Calculations on SrCaScTcO6 in F-43m with MACE-MPA-0 (machine-learned potential) yield an atomic volume of 12.9 Å³ per atom. Calculations on lithium bisulfide in #26 (-1% uniaxial strain parallel to [010]) with PBE+D3(BJ) yield an E_strain of 0.297 meV atom⁻¹ and a σ_uniaxial (tensile > 0) of -0.492 GPa. Calculations on YAg3Si2 in P6/mmm with MACE-MPA-0 (machine-learned potential) yield an E_form of -0.08 eV atom⁻¹. With r2SCAN, we obtain for KYO2 in #166 a calculated band gap of 4.56 eV. With r2SCAN, we obtain for TaZr2NbO8 in P-4m2 (at 7.5 GPa) (remark: doubtful) a D(E) averaged from about 0.4 eV below to about 0.4 eV above E_F of 0.519 states/eV per atom. With HSE06@PBE, we obtain for an ultrathin sheet of antimony tritelluride (in-plane uniaxial ε = +1%, ⊥ shortest lattice translation) an electron affinity χ of 3.82 eV. Calculations on Pt3CoGeSi3 in #6 with PET-OMat-S (machine-learned potential) yield an atomic volume of 14.8 Å³ per atom. Calculations on Hf2Ti3N5 in #166 with PBE yield a D(E) averaged from about 0.2 eV below to about 0.2 eV above E_F of 0.414 states/eV per atom. With r2SCAN, we obtain for MgZnGeSb2 in #187 an E_form of 0.00 eV atom⁻¹. Calculations on potassium hexafluorotitanate(IV) in #164 with r2SCAN yield a crystal density of 3.077 g/cm3, a mean nearest-neighbour (NN) spacing of 2.076 Å, a cell parameter a of 5.701 Å, a lattice parameter c of 4.604 Å and an avg. NN distance at the Ti site (6 neighbors) of 1.873 Å. In experiments on it, the density is 3.012 g/cm³ (trigonal) and a = 5.71, c = 4.65 Å (trigonal). With HSE06@PBE, we obtain for InAl7N8 in Cm a calculated band gap of 3.91 eV. Calculations on Cd3S3O10 in #4 with PBEsol yield a m_e* of 0.86 m₀. Calculations on hafnium dioxide in #205 with MACE-MPA-0 (machine-learned potential) yield an atomic volume of 11.5 Å³ per atom. In the lab, HfO2 (P21/c) shows a volume of 11.53 Å³/atom (diffraction). With r2SCAN, we obtain for Mn3NiSn2O8 in #74 a magnetization M of 0.21 Bohr magnetons per atom. Calculations on a sheet of BN (+1.2% uniaxial strain along a shortest lattice vector) with r2SCAN yield an E_strain of 3.466 meV atom⁻¹ and an in-plane uniaxial stress (+ tensile, − compressive) of 3.393 N/m. With PBE+U, we obtain for Na5CoO4 in #31 an atomic volume of 13.9 Å³ per atom. In experiments on Na5CoO4 (Pbca), the volume is 14.00 Å³/atom (diffraction).